DFT results

crystal & space group & case & method & atomic volume [Å^3/atom] & experiment \\
\hline
Ti5VAlC3 & R3m & +1% uniaxial strain along [0001] & PET-OMat-S (machine-learned potential) & 13.1 & - \\
Ta-Al-W compound Ta$_{4}$AlW$_{5}$ & P4/mmm & (100) in-plane biaxial strain of +2.4% & EAM (force field) & 17.3 & - \\
chromium aluminum boride (Cr$_{3}$AlB$_{4}$) & Pmmm & - & GGA-PBEsol & 8.5 & volume 8.83 Å³/atom (diffraction) \\
Ca-Pt-Al compound Ca$_{2}$Pt$_{2}$Al & Immm & ε_[001] = -1.5%, uniaxial & r²SCAN & 21.1 & - \\
SnGeSi4C4 & Cm & - & GGA-PBEsol & 13.0 & - \\
Na$_{3}$AlF$_{6}$ (trisodium hexafluoroaluminate) & I4/mmm & pressure: 15 GPa & LDA & 11.2 & Na3AlF6 (P21/c) at ambient pressure: volume 11.72 Å³/atom (diffraction) \\
Ga$_{5}$Al$_{2}$As$_{5}$Sb$_{2}$ & R3m & - & r²SCAN & 24.6 & - \\
BiAs3Se6 & P21/m & +0.75% biaxial strain in the (001) plane & HSE & 26.9 & - \\
BiPO$_{4}$ (bismuth orthophosphate) & I4$_{1}$/a & - & HSE & 11.7 & BiPO4 (P21/m): volume 13.44 Å³/atom (diffraction) \\
Pt-Ni-Cu compound Pt$_{4}$NiCu$_{5}$ & P4/mmm & (001) in-plane biaxial strain of +1% & r²SCAN & 13.0 & - \\
WMo5 & P-3m1 & - & r²SCAN & 15.7 & - \\
titanium indium nitride (Ti$_{3}$InN) & Pm$\bar{3}$m & (111) in-plane biaxial strain of -1.2% & GGA-PBEsol & 14.2 & - \\
SiSn & P4$_{1}$22 & - & r²SCAN & 26.9 & - \\
I2Br & C2 & +1% uniaxial strain along [100] & r²SCAN+D3(BJ) & 40.7 & - \\
Ta-W-Mo compound Ta$_{4}$WMo$_{3}$ & Pmmm & - & GGA-PBEsol & 16.3 & - \\
Pb$_{3}$O$_{4}$ (lead tetroxide) & Pbam & (001) in-plane biaxial strain of -0.5% & MACE-MPA-0+D3(BJ) (machine-learned potential) & 17.0 & unstrained Pb3O4 (P42/mbc): volume 18.20 Å³/atom (293 K, diffraction) \\
CdCu2O3 & Pmmn & - & MACE-MPA-0 (machine-learned potential) & 12.7 & - \\
ScGe$_{2}$ (scandium digermanide) & Cmcm & - & HISS & 18.1 & - \\
titanium tantalum niobium carbide (Ti$_{2}$Ta$_{2}$Nb$_{2}$C$_{3}$) & C2/m & (001) in-plane biaxial strain of -0.75% & rev-vdW-DF2 & 13.6 & - \\
platinum cobalt oxide (PtCoO$_{2}$) & R$\bar{3}$m & ε_[0001] = +3%, uniaxial & LDA & 9.9 & - \\
Sc-Hf-Ag compound Sc$_{3}$HfAg$_{4}$ & I4/mmm & I4/mmm-type order, 50% pairs of dissimilar atoms & r²SCAN & 19.8 & - \\
Ni-Cu-Ti compound Ni$_{2}$CuTi$_{5}$ & Imm2 & - & GGA-PBEsol & 13.9 & - \\
Ta-Cu compound TaCu$_{5}$ & P4/mmm & - & OFR2 & 12.5 & - \\
L10 VIr & P4/mmm & - & MACE-MPA-0 (machine-learned potential) & 13.8 & volume 13.79 Å³/atom (diffraction) \\
vanadium molybdenum niobium oxide (VMo$_{2}$NbO$_{8}$) & P2/m & - & r²SCAN & 10.9 & - \\
Y-Cr-Ga compound YCr$_{2}$Ga$_{2}$ & I4/mmm & - & GGA-PBEsol & 16.8 & - \\
Hf$_{3}$SbN & Pm$\bar{3}$m & - & r²SCAN & 17.6 & - \\
tungsten telluride (W$_{5}$Te$_{8}$) & C2/m & - & GGA-PBEsol & 23.2 & - \\
C$_{14}$H$_{20}$AuF$_{12}$N$_{2}$O$_{2}$ & P2/c & - & LDA+U & 8.5 & - \\
PrNiO2 & P4/mmm & - & GGA-PBEsol & 11.8 & - \\
ZrCoSi3 & Cmmm & - & r²SCAN & 14.8 & - \\
hafnium indium carbide (Hf$_{2}$In$_{2}$C) & R$\bar{3}$m & - & rMS-RPBEl & 19.4 & - \\